Calculated properties

Calculations on Cs2CuInI6 in Fm-3m (at 2 GPa) with HSE06 yield a calculated energy band gap of 0.0 eV. Calculations on tetragonal FeMn₂CSn in P4/mmm with SevenNet-0 (machine-learned potential) yield a bulk modulus K of 193 GPa. Calculations on monoclinic magnesium cadmium calcium telluride (Mg₂CdCaTe₄) in Cm with SCAN (remark: doubtful) yield a direction-averaged hole mass mh (harmonic mean) of 0.663 m₀. Calculations on tetragonal nickel sulfide (NiS) in P4₂/mmc with PET-OMAD-S (machine-learned potential) (remark: without LO-TO splitting) yield a highest phonon wavenumber at q = 0 (without LO–TO splitting) of 423 1/cm. Experiment gives NiS (R3m) a highest zone-centre phonon of 370 cm⁻¹ (Raman). With LDA, we obtain for monoclinic iron gallium arsenide (Fe₂GaAs) in P2₁ ((001)-plane biaxial strain: +2%) a calculated energy band gap of 0.0 eV. With r2SCAN+rVV10, we obtain for hexagonal SnMgSeTe in P6̄m2 (at a pressure of 1.5 GPa) an average DOS within approximately ±0.2 eV of the Fermi level of 0.497 states/eV per atom. Calculations on EuTa2O6 in P4/mmm (-2.4% biaxial strain in the (001) plane) with PBE yield a (001) out-of-plane strain of 1.611 %. Calculations on trigonal copper gallium oxide (CuGaO₂) in P3m1 ((0001)-plane biaxial strain: +0.5%) with PBE+D3(BJ) yield an a of 3.228 Å, a c of 15.59 Å, a density of 5.851 g/cm³, a nearest-neighbor distance averaged over all atoms of 1.928 Å, a shortest center-to-vertex distance in the Cu coordination polyhedron of 1.864 Å and a distance from copper to the furthest atom in its first coordination sphere of 2.133 Å. In the lab, unstrained CuGaO2 (R-3m) shows a density of 6.034 g/cm³ (X-ray). With r2SCAN, we obtain for P2TeO8 in Pnnm (started as P21/c) (remark: doubtful: it includes the strain energy of another functional's geometry) a heat of formation of -1.7 eV atom⁻¹. With PBEsol, we obtain for tetragonal barium tin titanium oxide (Ba₂SnTiO₆) in P4/mmm (constrained to the Pb₂SnTiO₆ lattice) a lowest q = 0 optical phonon frequency ν_opt (minus sign if imaginary) of -162.9 1/cm, an average ε∞ of 5.456, a n∞ (orientational average) of 2.336 and a birefringence Δn (ne − no) of -0.036. Calculations on rhombohedral Si₂O₃H₂ in R3̄ (uniaxial strain ∥ [0001]: +1.2%) with rev-vdW-DF2 yield an atomic volume of 13 Å3/atom. As measured, unstrained Si2O3H2 (R-3) has a volume of 12.79 Å³/atom (100 K, diffraction). With Stillinger-Weber (force field), we obtain for ZnS in P3m1 (+4.5% shear strain between [1-100] and [11-20]) a strain energy of 3.013 meV atom⁻¹ and a shear stress of 1.171 GPa.